Calculated properties

Within r²SCAN, Nb2W2C3N (space group Fmm2, orthorhombic) is found to have a density of states within about 0.2 eV of the Fermi level of 0.354 states/eV per atom.
Ca2FeSbO6 (space group P4/mmm) was studied in LAK (remark: doubtful: it includes the strain energy of another functional's geometry), where its formation energy equals -2.36 eV/atom.
Within GW (G₀W₀@PBE), CsCl-type potassium bromide (under an applied pressure of 2 GPa) is found to have a calculated band gap of 6.81 eV. When KBr (Fm-3m) at ambient pressure is measured, the band gap is 7.3 eV (300 K).
Within PBE+D3(BJ), AlYO3 (space group P3m1, trigonal) is found to have a hole mass (harmonic mean over directions) of 1.332 m_e.
Within revTPSS, TaTi2N3 (space group Cm, monoclinic) is found to have a density of states within about 0.2 eV of the Fermi level of 0.720 states/eV per atom.
Within PBE, InAlAsN (space group Pmm2) (+0.75% biaxial strain in the (001) plane) is found to have a lattice constant a of 3.321 Å, a lattice constant b of 4.072 Å, a lattice constant c of 5.597 Å, a density of 5.062 g/cm³, a mean distance to the nearest neighbour of 2.151 Å and a shortest distance from Al to its first shell of neighbours of 1.909 Å.
TaOS (space group Cmmm, orthorhombic) (using the TaOSe cell parameters) was studied in PBEsol, where its density of states within about 0.2 eV of the Fermi level equals 0.543 states/eV per atom.
ordered Sr0.5Ca0.5ZrO3 (space group Pmm2, orthorhombic) was studied in MACE-MPA-0 (machine-learned potential), where its bulk modulus equals 120 GPa.
Within AM05+U, ordered CsFeCl1.5I1.5 (space group Cm, monoclinic) (remark: doubtful) is found to have a hole mass (harmonic mean over directions) of 0.977 m_e.
ordered Sn0.5Si0.5O2 (space group P2, monoclinic) ((001)-plane biaxial strain: +1%) was studied in SevenNet-0 (machine-learned potential), where its volume equals 16.2 Å³/atom.
Within optB88-vdW, Hf2Rh (space group I4/mcm, tetragonal) is found to have a formation energy of -0.60 eV/atom. Measurements on Hf2Rh (Fd-3m) find a formation enthalpy of -201 kJ/mol (give or take 0.016).
ordered Ge0.1Si0.9 (space group I-4m2, tetragonal) was studied in r²SCAN, where its hole mass (harmonic mean over directions) equals 0.209 m_e.